Calculations on a trigonal MnHfSb2(10-10) slab (P-3m1) (d_slab = 3.4 Å) with DFT (r2SCAN) yield a computed energy band gap of 0.00 eV.

With MACE-MPA-0 (machine-learned potential), we obtain for trigonal Rb4AlIn3Bi4H4 (P3m1) a formation energy from the elements of -0.24 eV/atom.

With DFT (r2SCAN), we obtain for a sheet of NbS2H (R3m) (1 layer) a computed energy band gap of 2.67 eV.

With DFT (r2SCAN), we obtain for a rhombohedral Fe4Ni(10-11) slab (R-3m) (d_slab = 6.3 Å) a density of electronic states g(E) within roughly 0.2 eV on either side of the Fermi level of 0.854 states/eV per atom, a spin polarization near EF of -64.52 % and a highest spin magnetic moment among all atomic sites of 3.143 μ_B.

With optB88-vdW, we obtain for Mg substituting for Ca in orthorhombic CaTiO3 (Pnma) (1 in 8) a computed largest energy gap near the Fermi level of 2.517 eV and a computed HOMO-LUMO gap of 2.517 eV. In experiments on undoped CaTiO3 (Pnma), the band gap is 3.6 eV (approximate).

With hybrid DFT (HSE06), we obtain for molybdenum replacing germanium (Mo_{Ge}) in perovskite zinc metagermanate (Pnma) (1 out of 8) a computed largest energy gap near the Fermi level of 2.062 eV, a computed HOMO-LUMO gap of 2.062 eV, a total spin moment ms of the cell of 2 μ_B and a highest spin magnetic moment among all atomic sites of 1.219 μ_B.

With DFT-LDA, we obtain for a tetragonal Cr8N(100) slab (P4_2/mnm) (d_slab = 12.4 Å) (remark: doubtful: it includes the strain energy of another functional's geometry) an E_surf of 3.51 J/m2.

With DFT (PBEsol), we obtain for a tetragonal SrZn2AlSi(100) slab (I4mm) (d_slab = 8.5 Å) a workfunction of 3.62 eV.

Calculations on monoclinic YBiO3 (C2/c) with hybrid DFT (HSE06) yield a computed largest energy gap near the Fermi level of 4.322 eV and a computed HOMO-LUMO gap of 4.322 eV. In the lab, YBiO3 (defective fluorite-type cubic, Fm-3m) shows a smallest direct gap of 3.6 eV (film, spectroscopic ellipsometry and optical transmission).

With DFT (PBEsol), we obtain for Cu10In5B5As2S18 (P1) (close pair) a binding energy Eb of the defect pair (negative for attraction) of -0.192 eV.

With TM, we obtain for CaLa2RhS4O2 (P-1) (remark: doubtful: it includes the strain energy of another functional's geometry) an excess enthalpy over a mechanical mixture of R-3 CaLa2RhO6 and R-3 CaLa2RhS6 of -69.34 meV per atom.

With PBEsol+SOC, we obtain for arsenic replacing sulfur (As_{S}) in cubic MgZn3S4 (P-43m) (1 out of 16) a total spin moment ms of the cell of 0.982 μ_B, a highest spin magnetic moment among all atomic sites of 0.278 μ_B and a maximum absolute site-resolved orbital moment m_orb of 0.002 μ_B.